Formula	Symmetry	Case	Method	Remark	Result	measured
Ni₉Ir₂Cr	P4/mmm	same cell size and shape as CrFe₂Ni₉	GGA-PBEsol	-	computed band gap 0.00 eV	-
InV₂O₆	C2/m	-	GGA-PBEsol	-	V/N 11.3 Å^3/atom	-
Al₄Co₄TaTi₃	Pmm2	-0.5% (001) biaxial strain	r²SCAN	-	a-axis length 3.649 Å; cell parameter along the b axis 3.709 Å; cell parameter along the c axis 12.03 Å; density 6.815 g/cm³; mean distance to the closest neighbouring atom 2.603 Å; smallest first-neighbour distance of tantalum 2.603 Å	-
SnPtSr	P2₁3	-	HSE	-	density of states N(E) averaged over approximately EF ± 0.4 eV 0.282 states/eV per atom	-
Au5Zn4Al	P4/mmm	-	optB88-vdW	doubtful: it includes the strain energy of another functional's geometry	formation energy per atom -0.22 eV atom⁻¹	-
Ti₂SrPbO₆	I4̄2m	under 4 GPa	GGA-PBEsol	-	V/N 11.7 Å^3/atom	-
open-framework elemental silicon (Si24)	-	[001] axis strained uniaxially by +1.6%	GGA-PBEsol	-	V/N 21.9 Å^3/atom	unstrained Si (Fd-3m): volume = 20.02 Å³/atom (diffraction)
Ga₂Si₂P₃Br₃	-	2D slab	HSE	-	computed band gap 2.90 eV	-
ordered Zn₀.₂Hg₀.₈S₀.₈Se₀.₂	P1	-	GGA-PBEsol	doubtful: two programs disagree under PBEsol	formation energy per atom -0.33 eV atom⁻¹	-
carbon dioxide (CO₂)	Pnma	-	rev-vdW-DF2	-	computed Eg^dir 6.495 eV	-
Pt₅Pd₃Cr₂	Pm	FM ordering	r2SCAN+rVV10	-	net spin moment 0.61 μ_B/atom	-
AgCaAs	P6₃mc	-	WC	-	computed Eg^dir 0.279 eV	-